Simulation summary

Calculations on WAg3 (I4/mmm) with PBE yield a volume of 17.0 Å3/atom. With PBE, we obtain for MgY4Co (F-43m) a volume of 26.2 Å3/atom. With rSCAN, we obtain for cubic spinel Ge2SiN4 a volume of 9.3 Å3/atom. In experiments on HgBr (I4/mmm), the volume is 30.00 Å³/atom (diffraction). Calculations on mercury(I) bromide (I4/mmm) with rev-vdW-DF2 yield a volume of 30.6 Å3/atom. With PBE, we obtain for BaSr2Ta3O9 (Cmmm) a volume of 13.6 Å3/atom. With PBEsol, we obtain for Zr5AgSn3 (P63/mcm) a volume of 21.1 Å3/atom. Measurements on unstrained LaCuOSe (P4/nmm) find a volume of 18.19 Å³/atom (diffraction). Calculations on lanthanum copper oxyselenide (P4/nmm) (under biaxial strain of -0.5% in the (110) plane) with PBEsol yield a volume of 17.3 Å3/atom. With PBE, we obtain for K2AuInI6 (P4/mmm) (at 2 GPa) a volume of 38.9 Å3/atom. Experimentally, PbSnO3 (Fd-3m) has a volume of 15.39 Å³/atom (diffraction). Calculations on cubic perovskite lead metastannate (Pm-3m) with vdW-DF yield a volume of 14.9 Å3/atom. Calculations on MoTiTe4 (P4/mmm) (-1.5% biaxial strain in the (001) plane) with PBEsol yield a volume of 24.6 Å3/atom. With PBE, we obtain for Sn3Ge4Si5 (P3m1) a volume of 25.4 Å3/atom. When SiO2 (P41212) is measured, the volume is 14.27 Å³/atom (296 K, diffraction). With LDA, we obtain for alpha-cristobalite silicon dioxide (P41212) a volume of 12.6 Å3/atom. With PBE+U, we obtain for GdNi9Sn4 (I4/mcm) a volume of 15.2 Å3/atom. In the lab, unstrained Au2O3 (Fdd2) shows a volume of 12.95 Å³/atom (diffraction). Calculations on digold trioxide (Fdd2) (+0.8% axial strain in the [001] direction) with CHGNet 0.3.0 (machine-learned potential) yield a volume of 14.2 Å3/atom. Calculations on W3Re (Immm) with EAM (force field) yield a volume of 15.1 Å3/atom. With PBEsol, we obtain for W3VGeSi7 (I4mm) a volume of 13.4 Å3/atom. In experiments on TiO2 (Pbca), the volume is 10.72 Å³/atom (diffraction). Calculations on brookite (titania) with rigid-ion Morse (force field) yield a volume of 10.8 Å3/atom. As measured, Ag (Fm-3m) has a volume of 17.05 Å³/atom (293 K, diffraction). With r2SCAN, we obtain for body-centered cubic elemental silver a volume of 17.4 Å3/atom. Calculations on HfMoN2 (P-6m2) (under biaxial strain of -1% in the (0001) plane) with PET-MAD-S 1.6 (machine-learned potential) yield a volume of 10.4 Å3/atom. With PBEsol, we obtain for ZrSi2O6 (C222) a volume of 17.1 Å3/atom. Calculations on L12 Pt3Ge with PET-OMAD-S (machine-learned potential) yield a volume of 15.0 Å3/atom. Calculations on HfZrTi2S8 (P3m1) with PBE+D3(BJ) yield a volume of 19.9 Å3/atom. With PW91, we obtain for InGaAs2 (P3m1) a volume of 26.6 Å3/atom. In experiments on TiSi2 (Fddd), the volume is 14.14 Å³/atom (diffraction). With r2SCAN, we obtain for C54-titanium disilicide a volume of 14.0 Å3/atom.